Calculated properties

Q: What does GGA-PBE give for a (100)-oriented Ru$_2$CoCuAl$_2$ surface in Cmmm (4.1 Å thick)?
A: The work function Φ is 4.6 eV.

Task: estimate the HSEsol result for CsSnIBr2 in P4/mmm.
Answer: theoretical band gap E$_g$ 0.8 eV
Measurements on CsSnIBr2 (alloy, Pm-3m) find a band gap of 1.65 eV (optical absorption onset).

Task: estimate the PBE+D3(BJ) result for a Ge-for-Al substitution (site 1 of 4) in Al₄TeSeS₂ in P3m1 (1 in 16).
Answer: substitution energy E$_{sub}$ 1.6 eV

Q: What does PBE+D3(BJ) give for an atomically thin sheet of CuSnO$_2$ in P4mm (number of layers: 1)?
A: The mean nearest-neighbour distance is 2.024 Å, the thickness between the outermost atoms is 1.560 Å and the a is 3.825 Å.

Q: What does DFT-LDA give for the (110) surface of hawleyite (cadmium sulphide) (8.3 Å thick)?
A: The IP is 6.2 eV.
Experiment gives CdS (phase not stated) an ionisation energy of 6.7 eV (single crystal, (110) face, 1x1 surface).

Task: estimate the HSE06@PBE result for an atomically thin sheet of Bi$_2$Sb$_2$Se$_3$Te$_3$ in Cm (2 ML) (remark: doubtful).
Answer: electron affinity χ 5.0 eV

Q: What does GGA-PBEsol give for a (11$\bar{2}$0)-oriented ScGaO$_3$ surface in R3c (7.7 Å thick)?
A: The electron affinity χ is 3.9 eV.

Q: What does rev-vdW-DF2 give for an atomically thin sheet of SnBiSbTe$_4$ in R3m (2 ML) (remark: doubtful)?
A: The IP is 5.0 eV.

Task: estimate the GGA-PBEsol result for a neutral vacant C site (VC) (site 1 of 3) in Zr$_2$W$_2$C$_3$ in R3m (supercell of 28 atoms).
Answer: electronic DOS in a window of about ±0.4 eV centered on the Fermi energy 0.385 states/eV per atom

Task: estimate the GGA-PBE result for a (010)-oriented Mg$_2$CdZnO$_4$ surface in Amm2 (8.0 Å thick).
Answer: E$_{surf}$ 2.6 J/m^2

Task: estimate the DFT-LDA result for the (11-20) surface of BeSnAs2 in R3m (7.9 Å film).
Answer: IP 5.1 eV

Task: estimate the rVV10 result for an atomically thin sheet of WMoTe$_4$ in Cm (2 ML) (remark: doubtful).
Answer: electron affinity χ 4.0 eV

Q: What does rSCAN give for the (001) surface of BaSi (barium monosilicide) in Cmcm (10.2 Å thick) (remark: doubtful: it includes the strain energy of another functional's geometry)?
A: The E$_{surf}$ is 0.5 J/m^2.

Q: What does PBE+D3(BJ) give for Ga$_8$Te$_3$Se$_4$S in P3m1?
A: The a is 3.881 Å and the lattice constant c is 32.09 Å.

Q: What does MACE-MPA-0 (machine-learned potential) give for BaTiTe$_3$ in P6$_3$/mmc?
A: The mean atomic volume is 32 Å³ per atom.

Q: What does r2SCAN meta-GGA give for a (11$\bar{2}$0)-oriented hexagonal tungsten mononitride surface in P$\bar{6}$m2 (14.3 Å thick)?
A: The electronic DOS in a window of about ±0.2 eV centered on the Fermi energy is 0.470 states/eV per atom.

Q: What does SevenNet-l3i5+D3(BJ) (machine-learned potential) give for the (100) surface of beta-Ga2O3 in C2/m (11.9 Å film)?
A: The E$_{surf}$ is 0.7 J/m^2.

Task: estimate the GGA-PBE result for Cd$_3$CoSe$_2$S$_2$ in Amm2 (remark: doubtful: the gap is so narrow that the bands may be inverted).
Answer: harmonic mean of the directional hole effective masses 0.317 m0

Task: estimate the PBE+D3(BJ) result for InVSe$_4$ in P2/m.
Answer: magnetization M 0.1 μ_B/atom

Task: estimate the PBE+D3(BJ) result for an atomically thin sheet of WMoS$_2$Te$_2$ in Pm (number of layers: 1).
Answer: electronic DOS in a window of about ±0.2 eV centered on the Fermi energy 0.345 states/eV per atom

Task: estimate the rigid-ion Morse (force field) result for the (001) surface of Al4GeO8 in C2/m (22.8 Å film).
Answer: E$_{surf}$ 2.4 J/m^2

Task: estimate the GGA-PBEsol result for Pt$_2$GeSi in Pmma.
Answer: electronic DOS in a window of about ±0.4 eV centered on the Fermi energy 0.184 states/eV per atom

Task: estimate the MACE-MPA-0 (machine-learned potential) result for Fe$_2$CoNi in Pmmm.
Answer: Voigt–Reuss–Hill shear modulus 50.44 GPa, Hill-averaged Young's modulus 135.8 GPa, ν$_{VRH}$ 0.346, speed of sound (longitudinal, polycrystalline) 5.082 km s⁻¹, transverse acoustic velocity v$_T$ in polycrystalline form 2.466 km s⁻¹ and Debye temperature from elastic wave velocities 365.8 K

Task: estimate the PET-OMAD-S (machine-learned potential) result for HfSiC2 in R3m.
Answer: ΔH$_f$ 0.0 eV/atom